With r2SCAN, we obtain for the (11-1) face of Cu2S2SiTe2Zn in #5 a surface formation energy of 0.31 J m⁻².
With r2SCAN+rVV10, we obtain for S2Sb2Te in #62 a magnetization M of 0.00 Bohr magnetons per atom.
Calculations on Li2O6TeZn2 in #12 with r2SCAN yield a ΔEf of -1.64 eV atom⁻¹.
With r2SCAN, we obtain for interstitial F in V4C in I41/amd a binding energy of a single interstitial F atom of 1.67 eV, a ΔV_rel(F_i) of 5.3 Å³ and a change in total magnetic moment of the cell on adding one F atom of 0.00 μ_B.
With r2SCAN+U, we obtain for FeO8W2Y in #2 (remark: the magnetic order is undecided) a largest atom-resolved magnetic moment of 3.40 μ_B, a net magnetization of 0.25 T and an energy advantage of parallel spin alignment over the best alternative arrangement of -16 meV per magnetic atom.
Calculations on NaPZn in #129 with r2SCAN yield a ΔEf of -0.53 eV atom⁻¹.
With r2SCAN, we obtain for Ge8O32PdZr7 in #5 a G-modulus of 86 GPa and a Young's modulus of elasticity of 226 GPa.
Calculations on SeTa2 in #164 with optB86b-vdW yield a calculated E_gap of 0.00 eV. When SeTa2 (P4/nmm) is measured, the band gap is 0 eV (a metal, no gap).